Calculated properties

Sn4SSeTe2 (space group Pm), +1.6% biaxial strain in the (001) plane by DFT-HSE06 → computed band gap 0.91 eV
RhCo₃Ni₄Al₈ (space group P4/mmm), +2.4% [001] uniaxial strain, lateral dimensions fixed by DFT (LDA) → computed band gap 0.00 eV
MgCu₂Te₂ (space group P4̄m2) by DFT-PBE → computed band gap 0.00 eV
Cs₄PdNiAs₄ (space group C2/m) by DFT-PBEsol → computed band gap 0.49 eV
Tl₂N₂O₃S₃ (space group Pm), same cell size and shape as Cs₂N₂O₃S₃ by revPBE → computed band gap 1.00 eV
YScAl₂N₄ (space group Pmm2), (100) biaxial strain, ε_∥ = -2.25%, ε_⊥ = 0 by PBE0 → computed band gap 2.57 eV
Ba₂SrTi₃O₉ (space group Pmm2), +1% axial strain in the [010] direction by PBE0 → computed band gap 4.01 eV
KAuS (space group Cmcm), -2.4% axial strain in the [001] direction by AM05 → computed band gap 2.04 eV
Pt₃Fe (space group P4/mmm) by PW91 → computed band gap 0.00 eV
WMo₃S₈ (space group Pmm2), +0.75% biaxial strain parallel to (010) by HSE06@PBE → computed band gap 1.31 eV
HfNbTi₂O₈ (space group Cmmm) by DFT-HSE06 → computed band gap 0.00 eV
BaSrZrTiO₆ (space group P4₂/m) by DFT-PBEsol → computed band gap 2.48 eV
TiS₂, freestanding sheet by DFT-PBE (remark: doubtful: the gap is so narrow that the bands may be crossed or inverted) → computed band gap 0.04 eV
BiSbS2 (space group P3m1) by DFT (LDA) → computed band gap 0.00 eV
baddeleyite (ZrO₂), 7.5 GPa by GW (G0W0@PBEsol) → computed band gap 5.62 eV; vs expt.: ZrO2 (P21/c) at ambient pressure: band gap 5.5 eV
Ba₂ZrTiO₆ (space group P4/mmm), -1% biaxial strain parallel to (001) by DFT (LDA) → computed band gap 2.13 eV; vs expt.: unstrained Ba2ZrTiO6 (alloy, Pm-3m): band gap 3.3 eV (diffuse reflectance)
InTaC2 (space group P63mc), on the lattice of InVC2 by GW (G0W0@PBE) → computed band gap 0.67 eV
matlockite-type BaFCl, 0.5 GPa by rSCAN → computed band gap 5.95 eV
CdHgSSe (space group P3m1), -0.8% axial strain in the [0001] direction by DFT-HSE06 → computed band gap 0.51 eV
Mg₂Co₃Cu₃C₂ (space group P4̄m2), same cell size and shape as Mg₂Co₃Pt₃C₂ by DFT-r2SCAN → computed band gap 0.00 eV
CoNiPBr (space group P3m1) by DFT (LDA) → computed band gap 0.00 eV
Mo₄S₃Te₅ (space group Pm), (001) biaxial strain, ε_∥ = +3%, ε_⊥ = 0 by PBE+D3(BJ) → computed band gap 0.33 eV
Hf₄AgZnAl₆ (space group C2/m), under +3% shear between [010] and [100] by PBE+rVV10L → computed band gap 0.00 eV
MoAlN₂ (space group P4/mmm), same cell size and shape as MoVN₂ by DFT-PBE → computed band gap 0.00 eV
Pd6InBBi (space group P-6), on the lattice of Pd6AlBBi by DFT-PBEsol → computed band gap 0.00 eV
In₃NAsSb (space group P3m1) by HSE03 → computed band gap 0.00 eV
Si₆Ge₃CSn₂ (space group P1), +2% biaxial strain parallel to (010) by DFT-PBEsol → computed band gap 0.00 eV
Bi₂FeAlO₆ (space group R3), -1.5% axial strain in the [0001] direction by DFT-PBE (remark: not the ground state) → computed band gap 0.99 eV
rock-salt BP by DFT (LDA) → computed band gap 0.00 eV; vs expt.: BP (F-43m): band gap 2.0 eV (298 K)
beta-GaN by DFT-PBEsol → computed band gap 1.73 eV; vs expt.: band gap 3.23 eV (cubic, 300 K)
Be3ZnTe4 (space group R3m) by PBEsol0 → computed band gap 2.99 eV
ZnS (space group P6₄22) by DFT-r2SCAN → computed band gap 2.00 eV; vs expt.: ZnS (phase not stated): band gap 3.54 eV (bulk)